Stillinger-Weber (force field) gives ordered HgSe0.25S0.75 [Cm] a V/N of 26 A^3/atom.
r²SCAN gives Ba2LaTaO6 (barium lanthanum tantalum oxide) [C2/m] a V/N of 16 A^3/atom.
OFR2 gives Ba2Hf2ZrO8 (barium hafnium zirconium oxide) [C2/m] a V/N of 16 A^3/atom.
PBEsol predicts that Sc3FeRu2Si3 [Amm2] has a V/N of 15 A^3/atom.
PBEsol gives the V-Ag-Al compound VAgAl2 [P4/mmm] a V/N of 15 A^3/atom.
PET-OMAD-S (machine-learned potential) gives ordered MgTe0.5S0.5 [Cm] a V/N of 27 A^3/atom.
PBEsol predicts that the Mo-Cr compound MoCr [Pm-3m] has a V/N of 13 A^3/atom.
PBEsol gives the Sc-Pd-Ga-Sn compound Sc6Pd2Ga3Sn [I4mm] a V/N of 19 A^3/atom.
EAM (force field) gives the Cu-Ag-Al compound Cu3Ag2Al4 [Imm2] a V/N of 15 A^3/atom.
PBEsol gives Cr2Fe [Fmmm] a V/N of 11 A^3/atom.
r²SCAN gives Cu2Se3Si [Cmc21] a V/N of 21 A^3/atom.
HSE03 predicts that the Sc-Hf-Zr-Ir compound Sc3Hf2ZrIr6 [Cmmm] has a V/N of 17 A^3/atom.
r²SCAN gives Ca4Mg [I4/m] a V/N of 39 A^3/atom.
PBEsol predicts that the Ir-Ni-Au compound IrNi5Au2 [Immm] has a V/N of 13 A^3/atom.
r²SCAN predicts that Ba3Zn2P4 [C2/m] has a V/N of 26 A^3/atom.
r²SCAN predicts that LiGaPb2O6 (lithium gallium lead oxide) [P-31m] has a V/N of 12 A^3/atom.
MACE-MPA-0 (machine-learned potential) predicts that orthorhombic FeS2 has a V/N of 13 A^3/atom. Measurements on it find a volume of 13.61 Å³/atom (diffraction).
PET-OMAD-S (machine-learned potential) gives CLuS3Sc3 [Amm2] a V/N of 16 A^3/atom.
r²SCAN gives ScNbO4 [Cmcm] a V/N of 14 A^3/atom.
r²SCAN predicts that NbW2Si6 (niobium tungsten silicide) [I4/mmm] has a V/N of 14 A^3/atom.
GFN1-xTB (tight binding) gives wurtzite AsIn [P63mc] a V/N of 28 A^3/atom. Measurements on AsIn (F-43m) find a volume of 27.79 Å³/atom (diffraction).
r2SCAN+D3(BJ) gives HfZr2TiS8 (hafnium zirconium titanium sulfide) [P2] a V/N of 22 A^3/atom.
PET-OMat-S (machine-learned potential) gives the Zr-Fe-Cu compound Zr3FeCu [C2/m] (remark: doubtful) a V/N of 19 A^3/atom.
r2SCAN+rVV10 predicts that Ta4Mo2C5 [C2] has a V/N of 12 A^3/atom.